DFT results

LiAl3, slab cut parallel to the (111) plane, about 12 Å thick, with Mg for the outermost Al; PBE+D3; work function Φ 3.86 eV
1T-HfSe2 (P-3m1, no. 164), 2D form, 3 layers; PBE0@PBE; calculated band gap 1.81 eV; vs experiment: bulk HfSe2 (P-3m1): band gap 1.1 eV
Pb3STe2 (I4/mmm, no. 139); DFT-LDA; calculated band gap 0.23 eV
Hf2Zr2SiN3 (C2/m, no. 12); GGA-PBEsol (remark: doubtful: the cells may differ in a second way, such as a distortion that only some of them made, so their differences needn't come from the stated change); mean density of states in a window of roughly ±0.4 eV centred on EF 0.413 states/eV per atom